{"formula": "ordered InP0.5Sb0.5", "sg": "R3m, no. 160", "xc": "AM05", "density of states within about 0.4 eV of the Fermi level [states/eV per atom]": 0.071}
{"formula": "ordered PdSi0.5Ge0.5", "sg": "Pmc2_1, no. 26", "case": "superlattice with a 1 + 1 repeat", "xc": "rVV10", "density of states within about 0.4 eV of the Fermi level [states/eV per atom]": 0.271}
{"formula": "PtAu", "sg": "P4/mmm, no. 123", "case": "superlattice with a 1 + 1 repeat", "xc": "PBE", "remark": "doubtful", "density of states within about 0.4 eV of the Fermi level [states/eV per atom]": 0.835}
{"formula": "Cs2WBr3Cl3", "sg": "R3m, no. 160", "case": "superlattice with a 1 + 1 repeat", "xc": "r2SCAN", "remark": "doubtful", "density of states within about 0.4 eV of the Fermi level [states/eV per atom]": 0.805}
{"formula": "ordered Zr0.5Ti0.5SeS", "sg": "P-3m1, no. 164", "case": "superlattice with a 2 + 2 repeat", "xc": "LDA", "density of states within about 0.4 eV of the Fermi level [states/eV per atom]": 0.220, "shear modulus (Hill average) [GPa]": 30.88, "Young's modulus (Hill average) [GPa]": 74.75, "elastic constant C11 [GPa]": 135.6, "elastic constant C12 [GPa]": 28.26, "elastic constant C13 [GPa]": 11.83}
{"formula": "PtPdSi", "sg": "I-4m2", "xc": "LDA", "density of states within about 0.4 eV of the Fermi level [states/eV per atom]": 0.407}
{"formula": "WRu2Co", "sg": "P-6m2, no. 187", "xc": "r2SCAN", "density of states within about 0.4 eV of the Fermi level [states/eV per atom]": 0.997, "spin polarisation near the Fermi level [%]": -19.79, "largest spin moment on one atom [μB]": 2.007}
{"formula": "bcc tantalum", "xc": "r2SCAN", "density of states within about 0.4 eV of the Fermi level [states/eV per atom]": 1.246}
{"formula": "ordered TiTa0.5Nb0.5SiGe", "sg": "Pmm2, no. 25", "case": "superlattice with a 1 + 1 repeat", "xc": "AM05", "density of states within about 0.4 eV of the Fermi level [states/eV per atom]": 0.504}
{"formula": "ordered Sn0.5Si0.5", "sg": "R-3m, no. 166", "xc": "PBE", "density of states within about 0.4 eV of the Fermi level [states/eV per atom]": 0.246}
{"formula": "Al", "sg": "Fm-3m", "xc": "WC", "density of states within about 0.4 eV of the Fermi level [states/eV per atom]": 0.385, "Drude plasma energy (mean over directions) [eV]": 12.42, "resistivity times mean free path, ρλ (mean over directions) [10⁻¹⁶ Ω m²]": 5.032, "experiment": "plasma energy = 14.98 eV, product of resistivity and mean free path = 7.6 10⁻¹⁶ Ω m² (single crystal, by Fuchs' model, residual resistivity against thickness)"}
{"formula": "HfVO4", "sg": "I-4m2, no. 119", "xc": "PBE", "remark": "doubtful", "density of states within about 0.4 eV of the Fermi level [states/eV per atom]": 0.434, "spin polarisation near the Fermi level [%]": 96.72}
{"formula": "In2Al2PNSb2", "sg": "P3m1", "case": "1 + 1 superlattice", "xc": "PBE", "density of states within about 0.4 eV of the Fermi level [states/eV per atom]": 0.149}
{"formula": "rhodium", "sg": "Fm-3m, no. 225", "xc": "WC", "density of states within about 0.4 eV of the Fermi level [states/eV per atom]": 1.339, "Drude plasma energy (mean over directions) [eV]": 10.23, "resistivity times mean free path, ρλ (mean over directions) [10⁻¹⁶ Ω m²]": 3.220, "experiment": "plasma energy = 5.19 eV (from infrared Drude fit, optical); Rh (Fm-3m): product of resistivity and mean free path = 4.5 10⁻¹⁶ Ω m² (film, by Fuchs' model, Fuchs-Sondheimer fit of resistivity against thickness)"}
{"formula": "ordered Hf0.5Zr0.5VSiGe", "sg": "Pmm2, no. 25", "case": "superlattice with a 1 + 1 repeat", "xc": "rVV10", "density of states within about 0.4 eV of the Fermi level [states/eV per atom]": 0.788}
{"formula": "TaWSe2S2", "sg": "P-6m2", "case": "2 + 2 superlattice", "xc": "r2SCAN+rVV10", "remark": "doubtful", "density of states within about 0.4 eV of the Fermi level [states/eV per atom]": 0.363}